First-principles data

hybrid DFT (HSE06) predicts that the barium zinc fluoride Ba2ZnF6 in I4/mmm has a theoretical band gap Eg of 7.34 eV.
DD-r²SCANH gives the potassium aluminum fluoride KAlF4 in P4/mmm a theoretical band gap Eg of 13.54 eV.
hybrid DFT (HSE06) predicts that AlOCl in Pca21 has a theoretical band gap Eg of 5.61 eV.
DD-r²SCANH with spin-orbit coupling gives the magnesium cadmium tungsten oxide MgCd2WO6 in R3 a theoretical band gap Eg of 4.97 eV.
DFT (r2SCAN) predicts that ZnCa3S3Br2 in P3m1 has a theoretical band gap Eg of 1.56 eV.
DFT (r2SCAN) predicts that Fe4PdP in P-3m1 has a theoretical band gap Eg of 0.00 eV.
DFT (r2SCAN) gives the potassium beryllium hydride K2Be5H12 in P1 (spin-restricted) a theoretical band gap Eg of 3.98 eV.
hybrid DFT (HSE06) gives the lanthanum actinium iron oxide LaAc3Fe4O12 in Im-3m a theoretical band gap Eg of 3.64 eV.
HSEsol predicts that the rubidium potassium sodium antimonide RbKNaSb in F-43m has a theoretical band gap Eg of 1.39 eV.
r²SCAN+rVV10 predicts that the potassium silver selenide KAg3Se2 in C2/m has a theoretical band gap Eg of 0.25 eV. When it is measured, the optical gap is 1.0 eV (roughly, an indirect gap, at an unstated temperature, by UV–vis spectroscopy).
DFT (PBE) gives Fe2Hf5O13 in Cm a theoretical band gap Eg of 0.85 eV.
hybrid DFT (HSE06) predicts that orthorhombic VLaO3 has a theoretical band gap Eg of 2.65 eV. When VLaO3 (Pnma) is measured, the band gap is 1.1 eV (optical spectroscopy).
hybrid DFT (HSE06) gives the cesium thallium aluminum sulfide CsTl4AlS4 in I-4 a theoretical band gap Eg of 2.57 eV.
hybrid DFT (HSE06) gives Cs2GeSi in C2/c a theoretical band gap Eg of 1.99 eV.
hybrid DFT (HSE06) predicts that Al2Si2O7 in P-1 has a theoretical band gap Eg of 7.02 eV.
hybrid DFT (HSE06) predicts that Zn2NI in Pnma has a theoretical band gap Eg of 3.00 eV.
hybrid DFT (HSE06) gives the barium titanium sulfide BaTiS3 in P2_1 a theoretical band gap Eg of 0.72 eV. Experiment gives BaTiS3 (quasi-1D hexagonal, P63cm) a band gap of 0.28 eV (optical absorption).
DFT (r2SCAN) predicts that Ba3Ho4O9 in R3 (remark: 4f levels left out) has a theoretical band gap Eg of 4.20 eV.
r²SCAN+U predicts that Fe3Pb2O6Cl in P-1 has a theoretical band gap Eg of 2.21 eV.
r²SCANh predicts that the strontium lanthanum aluminum oxide SrLaAlO4 in I4mm has a theoretical band gap Eg of 4.37 eV.
hybrid DFT (HSE06) gives the lithium thulium fluoride LiTmF4 in P4/nbm (remark: 4f levels left out) a theoretical band gap Eg of 10.01 eV.
DFT (r2SCAN) gives the copper nickel oxide Cu2NiO3 in P-1 a theoretical band gap Eg of 0.71 eV.
r²SCANh predicts that LuHfSbO6 in P-31c has a theoretical band gap Eg of 4.74 eV.
GW (G0W0 from r²SCAN) gives the silver aluminum chloride AgAlCl4 in I-4 (start: r²SCAN) a theoretical band gap Eg of 6.41 eV.